Computed values

HSEsol gives naquite (iron monosilicide) (+1.6% biaxial strain in the (001) plane, other dimensions held) a computed smallest direct gap of 1.460 eV. Measurements on unstrained FeSi (cubic FeSi (B20), P213) find a smallest direct gap of 0.07 eV (single crystal, 7 K, spectroscopic ellipsometry).
GW (G₀W₀@PBE) predicts that cubic aluminum phosphide (+1.6% biaxial strain in the (111) plane, other dimensions held) has a computed smallest direct gap of 3.576 eV. In the lab, unstrained AlP (F-43m) shows a smallest direct gap of 3.62 eV.
MACE-MPA-0 (machine-learned potential) predicts that a sheet of gallium selenide (+4% biaxial strain in its plane) has a strain energy per atom of 25.45 meV per atom and an average in-plane stress (tensile positive) of 2.906 N/m.
GGA-PBEsol predicts that AgAu4Pd (P-6m2, No. 187) (at 6 GPa) has a ΔV/V of -3.362 %.
GGA-PBEsol predicts that MgScGaO4 (R3m, No. 160) (-0.5% uniaxial strain along [0001]) has a strain energy per atom of 0.176 meV per atom and a σ_uniaxial (tensile > 0) of -0.853 GPa.
GGA-PBE predicts that ScBN2 (Cm, No. 8) (+1% biaxial strain in the (001) plane) has a directionally averaged hole effective mass (harmonic mean) of 0.882 m0, a strain energy per atom of 1.522 meV per atom and a ⟨σ_∥⟩ (tension positive) of 2.647 GPa.
LDA gives ordered Hf0.5Zr0.5N (P-6m2, No. 187) (remark: doubtful: it includes the strain energy of another functional's geometry) an E_form of -2.16 eV/atom.
MACE-MPA-0 (machine-learned potential) gives L12 Fe3Pt (Pm-3m, No. 221) (-1.2% biaxial strain in the (001) plane) a strain energy per atom of 1.260 meV per atom and a ⟨σ_∥⟩ (tension positive) of -1.438 GPa.
GGA-PBEsol predicts that HgSnN2 (R3m) (+2.4% uniaxial strain along [11-20]) has a cell length a of 3.554 Å, a unit-cell edge length c of 17.58 Å, a calculated density of 8.838 g/cm3, an average nearest-neighbor distance of 2.104 Å, a d_min(N–first shell) of 2.025 Å and a longest center-to-vertex distance in the N coordination polyhedron of 2.376 Å.
LAK predicts that Si2CGe (P3m1, No. 156) (-3.6% uniaxial strain along [0001]) has a computed bandgap energy of 0.00 eV.
WC gives body-centered cubic sodium (at 6 GPa) a near-Fermi-level density of states (DOS, window half-width ≈ 0.2 eV) of 0.377 states/eV per atom, a mean Fermi velocity ⟨v_F⟩ of 11.55 10⁵ m/s, a direction-averaged ω_p of 7.048 eV and a product of resistivity and electron mean free path, averaged over directions of 11.08 10⁻¹⁶ Ω m². In the lab, Na (bcc, Im-3m) at ambient pressure shows a plasma energy of 5.71 eV (optical).
GGA-PBE gives Fe2SSe (P4mm) (remark: doubtful: it includes the strain energy of another functional's geometry) an E_form of -0.37 eV/atom.
GGA-PBEsol predicts that Li6PBi (P-6m2, No. 187) (+1.5% biaxial strain in the (0001) plane) has a computed smallest direct gap of 1.030 eV.
GGA-PBEsol gives ordered Ta0.5Nb0.5P (P3m1, No. 156) a computed bandgap energy of 0.00 eV.
Tersoff (force field) gives wurtzite GaN (P63mc) (at 7.5 GPa) a lowest zone-center optical phonon frequency (negative if imaginary) of 151.8 cm^-1.
LAK predicts that Mg2GeSiO6 (R3, No. 146) has a computed smallest direct gap of 6.084 eV.
GGA-PBEsol predicts that 2H-gallium antimonide (-3% biaxial strain in the (10-10) plane) has a strain energy per atom of 18.55 meV per atom and a ⟨σ_∥⟩ (tension positive) of -3.574 GPa.
LDA gives titanium nitride (P6_3/mmc, No. 194) (remark: doubtful) a mean Fermi velocity ⟨v_F⟩ of 3.839 10⁵ m/s.
GGA-PBEsol predicts that Li2HfWO6 (R3, No. 146) (remark: doubtful: it includes the strain energy of another functional's geometry) has an E_form of -2.66 eV/atom.
optB86b-vdW gives rutile (titanium dioxide) (-3% biaxial strain in the (100) plane) an atomic volume of 10.3 Å³ per atom. Measurements on unstrained TiO2 (P42/mnm) find a volume of 10.39 Å³/atom (diffraction).
GGA-PBEsol gives alpha-quartz-type carbon dioxide (at 4 GPa) a computed bandgap energy of 6.14 eV.
HSEsol gives Ga2ScBN4 (Cm, No. 8) (on the lattice of Ga2AlBN4) a computed smallest direct gap of 3.727 eV.
LDA predicts that copper(II) selenide (P4/nmm, No. 129) has a near-Fermi-level density of states (DOS, window half-width ≈ 0.2 eV) of 0.648 states/eV per atom.
GGA-PBE gives TaSi3C4 (P3m1) an atomic volume of 11.4 Å³ per atom.
LDA predicts that LaNi2 (P6/mmm, No. 191) (on the lattice of LaAg2) has a computed bandgap energy of 0.00 eV. In the lab, unstrained LaNi2 (phase not stated) shows a band gap of 0 eV (a metal, no gap).
LDA predicts that ScGe2SbTe5 (P3m1, No. 156) (+0.8% uniaxial strain along [1-100]) has a computed smallest direct gap of 0.353 eV.
GGA-PBE predicts that Si2Bi3PO14 (P1, No. 1) (remark: doubtful: it includes the strain energy of another functional's geometry) has an E_form of -1.37 eV/atom.
WC gives GeHg2SnO5 (P3m1, No. 156) a near-Fermi-level density of states (DOS, window half-width ≈ 0.2 eV) of 0.153 states/eV per atom.
PBE+U gives KAgV3O7 (Fmmm, No. 69) a largest local magnetic moment (spin contribution) of 1.100 Bohr magnetons.
PET-MAD-S 1.6 (machine-learned potential) predicts that InGa2N3 (Cm, No. 8) has an atomic volume of 12.7 Å³ per atom.
PBE+D3(BJ) predicts that SnSSe (P2/m, No. 10) has a bulk modulus of 34 GPa.
GGA-PBEsol predicts that thortveitite (scandium disilicate) has a mean bond length between the Sc site and its 6 nearest neighbours of 2.114 Å.